| Compound | Symmetry | System | Functional | Remark | Result | experiment |
|---|---|---|---|---|---|---|
| GeSn₂S₃Se₃ | - | isolated sheet | HSEsol | doubtful | ionization potential (IP) 6.85 eV | - |
| manganese telluride (MnTe) | Cmcm, no. 63 | under uniaxial strain of +1.2% in the [010] direction | MACE-MPA-0 (machine-learned potential) | doubtful: it relaxed to a cell whose proportions differ from the given one's by over 8% | energy relative to the unstrained structure 0.472 meV atom⁻¹; uniaxial stress (+ tensile, − compressive) 0.524 GPa | - |
| In₂Ga₂As₃Sb | Pm, no. 6 | (001) biaxial strain, ε = +1% | PET-MAD-S 1.6 (machine-learned potential) | - | energy relative to the unstrained structure 1.791 meV atom⁻¹; average in-plane stress (tensile positive) 1.058 GPa | - |
| hcp Mn | P63/mmc | at 6 GPa | DFT (PBEsol) | - | density of states within about 0.2 eV of the Fermi energy 1.335 states/eV per atom | - |
| NbPtS4 | P2/m | - | GFN1-xTB (tight binding) | - | density of states within about 0.2 eV of the Fermi energy 0.912 states/eV per atom | - |
| diamond cubic silicon | Fd-3m, no. 227 | - | DFT (PBEsol) | - | VRH shear modulus G 60.91 GPa; E_Hill 150.2 GPa; C11 155.7 GPa; C12 62.75 GPa; C44 72.99 GPa | shear modulus = 68.1 GPa (treated as isotropic solid), Young's modulus = 160 GPa (300 K, nominal value), C11 = 165.6 GPa (300 K), C12 = 63.94 GPa (single crystal, 300 K), C44 = 80 GPa (single crystal, 300 K) |
| RuNiSi₄ | R-3m, no. 166 | - | SevenNet-l3i5 (machine-learned potential) | - | C11 161.3 GPa; C12 144.7 GPa; C13 134.7 GPa; C33 172.9 GPa; C44 8.57 GPa | - |
| IrCo4Al7 | Pmmm | -1% biaxial strain in the (001) plane | DFT (PBE) | - | distance from cobalt to the furthest atom in its first coordination sphere 2.714 Å; perpendicular strain ε⊥ along the (001) normal 0.388 % | - |
| TiHf2O6 | C222 | - | r2SCAN meta-GGA | - | volume per atom 22.8 A^3/atom | - |
| Ta₂VSi₆ | C222, no. 21 | - | DFT (PBE) | - | volume per atom 14.2 A^3/atom | - |
| Ge₂Sn₃SiN₈ | Pm, no. 6 | (100) biaxial strain, ε = +1.5% | DFT (PBE) | - | calculated min. direct gap 0.736 eV | - |
| MnFeNi₆ | P4/mmm, no. 123 | (001) biaxial strain, ε = +0.8% | DFT-LDA | - | density of states within about 0.4 eV of the Fermi energy 1.046 states/eV per atom; spin polarisation of the electronic states near the Fermi level -9.73 %; highest spin moment of any atom 2.832 μB; energy relative to the unstrained structure 1.149 meV atom⁻¹; average in-plane stress (tensile positive) 2.241 GPa | - |
| CrMnS₂ | Imm2, no. 44 | - | DFT (PBE) | - | volume per atom 15.6 A^3/atom | - |
| lanthanum yttrium oxide (LaYO₃) | P3m1, no. 156 | - | DFT (PBE) | - | conduction-band effective mass 1.02 m_0 | - |
| MgCdZn₂O₄ | P3m1, no. 156 | under uniaxial strain of -2% in the [11-20] direction | PET-OMAD-S (machine-learned potential) | - | energy relative to the unstrained structure 1.536 meV atom⁻¹; uniaxial stress (+ tensile, − compressive) -1.913 GPa | - |
| LuAP (LuAlO₃) | R3c, no. 161 | - | DFT (PBEsol) | doubtful | hole effective mass (harmonic mean over directions) 0.895 m_0 | - |